DFT results

Compound & Space group & Case & Functional & Remark & Formation energy from the elements [eV atom⁻¹] & measured \\
\hline
Cd$_3$ZnS$_3$Se & Ima2 & - & DFT (r2SCAN) & - & -0.83 & - \\
yttrium scandium aluminum nitride (YScAlN$_3$) & P3m1 & - & DFT (PBEsol) & - & -1.60 & - \\
Bi$_2$SbSe$_3$ & P3m1 & - & PBE+D3(BJ) & - & -0.30 & - \\
magnesium scandium vanadium oxide (MgScV$_3$O$_8$) & Cc & - & PBE+U & - & -2.89 & - \\
zinc tin oxide (ZnSnO$_3$) & P2/c & - & MACE-MPA-0+D3(BJ) (machine-learned potential) & - & -1.62 & - \\
CoPt$_2$Al intermetallic & R3m & - & DFT (PBEsol) & - & -0.30 & - \\
tantalum antimonide (Ta$_3$Sb$_2$) & R$\bar{3}$m & - & MACE-MPA-0 (machine-learned potential) & - & 0.01 & - \\
cubic BaTiO$_3$ & Pm$\bar{3}$m & initial space group: Pm-3m & r2SCAN+rVV10 & - & -3.53 & BaTiO3 (P4mm): formation enthalpy -1659.8 kJ/mol (298 K) \\
W$_2$SSe$_3$ & P$\bar{6}$m2 & - & optB88-vdW & doubtful: it includes the strain energy of another functional's geometry & -0.64 & - \\
SiO$_2$ & C2 & - & PBE+D3(BJ) & - & -2.69 & SiO2 (alpha quartz, P3121): formation enthalpy -910.94 kJ/mol \\
Pb3CdSnS5 & I4mm & - & DFT (PBEsol) & - & -0.51 & - \\
copper telluride (CuTe) & P6$_3$/mmc & - & DFT (LDA) & doubtful: it includes the strain energy of another functional's geometry & 0.03 & CuTe (Pmmn): formation enthalpy -6 kcal/mol (298 K) \\
Cd$_2$Bi intermetallic & P6$_3$/mmc & - & DFT (r2SCAN) & doubtful: it includes the strain energy of another functional's geometry & 0.15 & - \\
calcium cadmium zinc oxide (CaCd$_2$ZnO$_4$) & Amm2 & - & DFT (PBEsol) & - & -1.57 & - \\
potassium silver gold oxide (KAg$_2$AuO$_2$) & Imm2 & - & DFT (PBE) & - & -0.22 & - \\
Be$_3$ZnSSe$_3$ & R3m & - & PET-OMat-S (machine-learned potential) & - & -0.80 & - \\
Pb2InSbO6 & P4/mmm & - & DFT (PBEsol) & doubtful: it includes the strain energy of another functional's geometry & -1.35 & - \\
Cd$_3$Y$_2$In$_3$ intermetallic & P$\bar{6}$m2 & - & DFT (r2SCAN) & doubtful: it includes the strain energy of another functional's geometry & -0.14 & - \\
InGaNSb & P222$_1$ & - & PW91 & doubtful: it includes the strain energy of another functional's geometry & 0.19 & - \\
titanium oxide (TiO$_2$) & P4$_2$/nmc & - & DFT (PBE) & doubtful: it includes the strain energy of another functional's geometry & -2.88 & TiO2 (P42/mnm): formation enthalpy -943.9 kJ/mol (298 K, CODATA review of thermochemical data) \\
Si$_5$C$_3$Ge$_2$ & R3m & - & DFT (PBEsol) & - & 0.24 & - \\
TiHfS$_2$Se$_2$ & - & 2D sheet & MACE-MPA-0 (machine-learned potential) & - & -1.17 & - \\
Ni3ZnN & Pm-3m & - & SevenNet-0 (machine-learned potential) & - & -0.16 & - \\
Zn5Se4Te & I-4m2 & - & optB88-vdW & - & -0.68 & - \\
PtNi$_3$Ge$_2$Si$_2$ & Amm2 & - & DFT (PBE) & - & -0.33 & - \\
Cd$_3$Se$_2$Te & P$\bar{3}$m1 & - & PBE+D3(BJ) & - & -0.41 & - \\
AlB$_2$N$_2$P & Cm & - & DFT (PBEsol) & - & -0.60 & - \\
Ga$_2$GeSiO$_7$ & Cm & - & r2SCAN+D3(BJ)-ATM & - & -2.24 & - \\
tin nickel phosphide (SnNi$_2$P$_2$) & Cmcm & - & DFT (PBE) & - & -0.15 & - \\
cobalt lead hydride (CoPbH$_3$) & Cmcm & - & rev-vdW-DF2 & - & 0.24 & - \\
MoCr$_2$Sn$_6$ intermetallic & C222 & - & DFT (LDA) & doubtful: it includes the strain energy of another functional's geometry & 0.38 & - \\
tantalum zirconium carbide (TaZrC$_2$) & P4/nmm & - & SevenNet-l3i5 (machine-learned potential) & - & -0.76 & - \\